At the DFT-r2SCAN level, CSnPb2 (Pmn21, no. 31) shows a formation energy of 0.77 eV/atom.
According to DFT-r2SCAN, Te replacing Se (TeSe) in famatinite-type Cu3AsSe4 (1 out of 16) has an energy of substitution of 0.38 eV.
According to DFT-HSE06, vanadium replacing Ti in Ti2ZnN (P63/mmc, no. 194) (1 out of 16) has a density of states within about 0.4 eV of the Fermi energy of 0.359 states/eV per atom.
At the DFT-PBEsol level, HgZnSe2 (I-42d, no. 122) shows a K_0 of 58 GPa.
According to HISS, the In6P5As(100) surface (C2, no. 5) (6.3-Å-thick slab) (remark: doubtful: it includes the strain energy of another functional's geometry) has a surface energy γ of 0.81 J m-2.
Experiment gives SrO (Fm-3m) a smallest direct gap of 5.79 eV (at X, at an unstated temperature, by optical measurements, on a single crystal). According to DFT-HSE06, the (10-11) surface plane of SrO (strontium monoxide) (P63/mmc, no. 194) (6.0-Å-thick slab) has a calculated minimum direct band gap of 2.959 eV.
Measurements on C3NH5Br (P-1) find a volume of 10.66 Å³/atom (100 K, diffraction). According to rVV10, C3NH5Br (P-1, no. 2) has a V/N of 10.7 A^3/atom.
According to DFT-r2SCAN, Cd3Hg5Be2S2Te8 (Pm, no. 6) has an alloy formation enthalpy from the R3m parent compounds Cd4BeSTe4 and Hg4BeSTe4 of -2.058 meV per atom.
At the DFT-r2SCAN level, the (0001) surface of Au3Cu3Ga (P63/m) (9.0 Å film) shows a density of states within about 0.2 eV of the Fermi energy of 0.275 states/eV per atom.
At the DFT-HSE06 level, a (11-20)-oriented slab of Sc4Pt2CuZn (slab thickness ca. 9 Å, Miller indices {110} referred to the underlying cubic lattice) shows a density of states within about 0.2 eV of the Fermi energy of 0.599 states/eV per atom.
At the DFT-r2SCAN level, a neutral O self-interstitial (O_i) in Sr4HfCoO8 (Cmmm, no. 65) (supercell of 28 atoms) shows a largest atomic shift in the host crystal of 0.369 Å.
At the HSEsol level, the BaScAuTe3(010) surface (P21/m, no. 11) (13.0-Å-thick slab) shows a calculated minimum direct band gap of 1.638 eV.